Computed values

| formula | space group | system | experiment | functional | remark | mean atomic volume [Å3/atom] |
|---|---|---|---|---|---|---|
| orthorhombic LiAsCr4O8 | Imm2 | - | - | PW91 | - | 10.9 |
| hexagonal HgBiO2 | P63/mmc | under an applied pressure of 6 GPa | - | MACE-MPA-0 (machine-learned potential) | - | 18.5 |
| hexagonal niobium disilicide | P6/mmm | - | NbSi2 (P6222): volume = 14.60 Å³/atom (diffraction) | PBE | - | 14.9 |
| orthorhombic PdNiSn2 | Pmc21 | - | - | PBEsol | - | 17.7 |
| orthorhombic Sn3Ge3Si4 | Imm2 | +1.5% (001) biaxial strain | - | PBEsol | - | 25.7 |
| rhombohedral InBPAs | R3m | - | - | revPBE | - | 20.3 |
| cubic Cs2LiBiBr6 | Fm-3m | - | - | SCAN | - | 34.7 |
| monoclinic hafnium zirconate | P21 | +1.6% (100) biaxial strain | - | PBE | - | 12.1 |
| orthorhombic MnFe2Co2 | Fmmm | +2.25% (001) biaxial strain | - | MACE-MPA-0 (machine-learned potential) | doubtful: it relaxed to a cell whose proportions differ from the given one's by over 8% | 11.7 |
| monoclinic diindium trioxide | C2/m | -2% (100) biaxial strain | unstrained In2O3 (R-3c): volume = 12.61 Å³/atom (diffraction) | r2SCAN | - | 13.0 |
| tetragonal SnSi7Ge8 | P-4m2 | under an applied pressure of 6 GPa | - | PBE | - | 21.4 |
| InAlS3 | R3c | -1% biaxial strain in the (0001) plane | - | SevenNet-0 (machine-learned potential) | - | 19.6 |
| monoclinic WMo3Te8 | Pm | +3% (001) biaxial strain | - | PBE+D3(BJ) | - | 24.9 |
| α-elemental iron | - | - | volume = 11.78 Å³/atom (298 K, diffraction) | LDA | - | 10.6 |
| monoclinic Na2Cu2TeO6 | C2/m | - | volume = 12.23 Å³/atom (200 K, diffraction) | SevenNet-0 (machine-learned potential) | - | 12.9 |
| zinc-blende hafnium(IV) carbide | F-43m | - | - | r2SCAN | - | 15.9 |